formula  symmetry  system  theory  remark  result  expt.
RhKTe₂  R3m  -  HISS  -  computed widest gap near the Fermi level 1.186 eV; computed gap between filled and empty levels 1.186 eV  -
Zn₃S₂Se  P31m  Sb substituting for Zn (next to 4 S), x_Sb = 5.56%  MVS  -  computed widest gap near the Fermi level 1.369 eV; computed gap between filled and empty levels 0.000 eV  -
α-PbO2-type SnO2  Pbcn  -  r2SCAN+D3(BJ)-ATM  -  computed widest gap near the Fermi level 2.133 eV; computed gap between filled and empty levels 2.133 eV  SnO2 (Pbcn): band gap = 3.74 eV (film, optical transmission)
ordered In₀.₂₅Ga₀.₇₅N  R3m  Zn substituting for In, on 1 of 4 sublattice sites  PBEsol  -  computed widest gap near the Fermi level 0.755 eV; computed gap between filled and empty levels 0.000 eV  In0.25Ga0.75N (alloy, P63mc): band gap = 2.55 eV (film, 105 nm, 295 K, optical transmission)
ZnGa4GeN6  Cm  neutral Ge-on-N antisite (site 3 of 4), 36-atom cell  DD-RSH-CAM  -  computed widest gap near the Fermi level 0.999 eV; computed gap between filled and empty levels 0.999 eV; net spin moment of the cell 1 μB; largest spin moment on one atom 0.238 μB  -
Y₄Ba₃O₉  R3  La substituting for Y (site 2 of 4), on 1 of 8 sublattice sites  SG4  -  computed widest gap near the Fermi level 3.343 eV; computed gap between filled and empty levels 3.343 eV  undoped Y4Ba3O9 (R3): band gap = 5.59 eV (powder, diffuse reflectance)
tungsten dinitride  Fd3̄m  -  MS0  -  computed widest gap near the Fermi level 0.786 eV; computed gap between filled and empty levels 0.786 eV  -
TiSn2O6  P42/mnm  -  r2SCANh  -  computed widest gap near the Fermi level 3.214 eV; computed gap between filled and empty levels 3.214 eV  -
scandium sesquitelluride  P1̄  Y substituting for Sc (site 2 of 5), on 1 of 16 sublattice sites  HSE06  -  computed widest gap near the Fermi level 0.894 eV; computed gap between filled and empty levels 0.894 eV  -
alpha-gallium sesquioxide  R3̄c  -  HSE06  -  computed widest gap near the Fermi level 4.626 eV; computed gap between filled and empty levels 4.626 eV  band gap = 5.1 eV (α, corundum)
AlGa₂N₃  Pm  Hg substituting for Al (site 2 of 2), on 1 of 8 sublattice sites  r2SCAN+rVV10  -  computed widest gap near the Fermi level 2.304 eV; computed gap between filled and empty levels 0.000 eV  AlGa2N3 (alloy, P63mc): band gap = 4.09 eV (film, photoluminescence peak)
Hf₃S₂SeTe₃  -  neutral S-site vacancy in a sheet, 36-atom simulation cell  r2SCAN  doubtful: the moment doesn't fit the electron count, so bands are partly filled on this k-mesh  computed widest gap near the Fermi level 0.519 eV; computed gap between filled and empty levels 0.000 eV  -
tetragonal strontium hafnium oxide  -  -  RS-DDH  -  computed widest gap near the Fermi level 6.441 eV; computed gap between filled and empty levels 6.441 eV  SrHfO3 (cubic perovskite, Pm-3m): band gap = 6.1 eV
BaMnCO3F2  P63/m  Cl substituting for O, 1 in 18  DD-r2SCANH  -  computed widest gap near the Fermi level 5.681 eV; computed gap between filled and empty levels 5.681 eV; net spin moment of the cell 29 μB; largest spin moment on one atom 4.437 μB  -
Cd₂OS  I4̄2d  -  HSE06  -  computed widest gap near the Fermi level 1.335 eV; computed gap between filled and empty levels 1.335 eV  -
Pb3SnSSe3  P1  neutral Se-on-Sn antisite, 32-atom cell  HSE06  doubtful: the cells may differ in a second way, such as a distortion that only some of them made, so their differences needn't come from the stated change  computed widest gap near the Fermi level 0.752 eV; computed gap between filled and empty levels 0.752 eV  -